Simulation summary

* cubic CaGa2O4 (space group Fd-3m): r2SCAN+rVV10 hole mass (harmonic mean over directions) 3.445 m_e
* orthorhombic Rh2In3Sn (space group Fmm2): BEEF-vdW volume 20.8 Å³/atom
* Ni2GeO4 (space group Fd-3m): MS-B86bl volume 10.1 Å³/atom
* laitakarite (Bi4Se3), -3% uniaxial strain along [1-100]: r2SCAN+D3(BJ)-ATM energy relative to the unstrained cell 3.791 meV/atom, uniaxial stress, positive in tension -1.196 GPa
* cubic Co3InN (space group Pm-3m): PBEsol+SOC density of states within about 0.2 eV of the Fermi level 0.694 states/eV per atom, largest spin moment on one atom 0.829 μB, largest orbital moment on one atom, in size 0.038 μB
* ZrRuBr6 (space group P31m): rVV10 formation energy -1.23 eV/atom
* tetragonal CaMgSF2 (space group P4mm): r2SCAN (remark: doubtful) hole mass (harmonic mean over directions) 0.855 m_e
* rhombohedral Pb2Cd2S3Se (space group R-3m), +3.6% shear strain between [1-100] and [0001]: HSE06 (remark: without LO-TO splitting) highest zone-center phonon 253 cm-1
* orthorhombic Li4CuNBrCl (space group Imm2), +1% biaxial strain in the (010) plane: PBEsol lowest optical phonon at the zone centre (negative if imaginary) 87.91 cm⁻¹
* monoclinic In2Al3GaAs4P2 (space group Cm), at 4 GPa: PET-OMat-S+D3(BJ) (machine-learned potential) volume 22.5 Å³/atom
* tetragonal MoRh3Zn2 (space group P4/mmm): OFR2 (remark: doubtful: it includes the strain energy of another functional's geometry) formation energy -0.32 eV/atom
* Ta3CrMo2Co3Pt3 (space group P-1): PBEsol formation energy -0.30 eV/atom
* Sn2CGe (space group P63mc): PET-OMat-S (machine-learned potential) volume 22.8 Å³/atom
* monoclinic KNa2RbAg2Bi2 (space group Pm): r2SCAN (remark: doubtful) mean electronic relative permittivity 9.067, long-wavelength refractive index (mean over directions) 3.011
* trigonal NbVW (space group P-3m1): HSE06 calculated band gap 0.00 eV
* tetragonal NaCuC2 (space group P4/mmm), -2% biaxial strain in the (110) plane: r2SCAN+D4 (remark: without LO-TO splitting) highest zone-center phonon 2073 cm-1
* hexagonal Y2Ni2Te (space group P-6m2), +2% biaxial strain in the (0001) plane: PBEsol density of states within about 0.2 eV of the Fermi level 1.188 states/eV per atom, energy relative to the unstrained cell 6.201 meV/atom, mean in-plane stress, positive in tension 2.478 GPa
* tetragonal Ga2AlAs3 (space group I-4m2), +2% biaxial strain in the (001) plane: PET-OMAD-S (machine-learned potential) volume 23.2 Å³/atom
* GaAl3As3Sb (space group R3m): PBEsol calculated smallest direct gap 0.545 eV
* tetragonal Pd2Cu2InSn (space group I4mm), +1.6% biaxial strain in the (110) plane, other dimensions held: PET-OMAD-S (machine-learned potential) energy relative to the unstrained cell 6.880 meV/atom, mean in-plane stress, positive in tension 3.982 GPa
* Pt5GaP (space group P4/mmm), -3% uniaxial strain along [110]: rMS-RPBEl density of states within about 0.2 eV of the Fermi level 0.192 states/eV per atom, energy relative to the unstrained cell 16.00 meV/atom, uniaxial stress, positive in tension -11.81 GPa
* monoclinic MoSnS3Se (space group C2/m): PBEsol formation energy -0.45 eV/atom
* CuZn2InS4 (space group I-42m), on the lattice of CuZn2GaS4: MN15 calculated band gap 3.88 eV
* orthorhombic MoPt3 (space group Pmmn), -1.6% biaxial strain in the (100) plane: PET-OMat-S (machine-learned potential) volume 15.2 Å³/atom
* tetragonal RbCaH2F (space group P4/mmm): r2SCAN (remark: without LO-TO splitting) highest zone-center phonon 1148 cm-1
* tetragonal BaCaMo2O8 (space group I-4): DSH calculated band gap 6.59 eV
* trigonal NaLiSnF6 (space group P312), on the lattice of NaLiTiF6: r2SCAN lowest optical phonon at the zone centre (negative if imaginary) 103.2 cm⁻¹, mean electronic relative permittivity 2.091, long-wavelength refractive index (mean over directions) 1.446, birefringence (extraordinary less ordinary index) -0.002
* hexagonal BaAu2 (space group P6/mmm): r2SCAN lattice constant a 4.836 Å, lattice constant c 4.208 Å, density 10.35 g/cm³, mean distance to the nearest neighbour 3.027 Å [experimental value: a = 4.804, c = 4.119 Å]
* LiAu2Si (space group Fm-3m): AM05 bulk modulus 112 GPa
* cubic CdMgPtSb (space group F-43m): LDA calculated band gap 0.00 eV
* monoclinic PbGeSi6 (space group Cm): HSE06 calculated smallest direct gap 0.797 eV
* CuAu-I Ga0.5Al0.5As, at 4 GPa: HSE06 calculated smallest direct gap 2.089 eV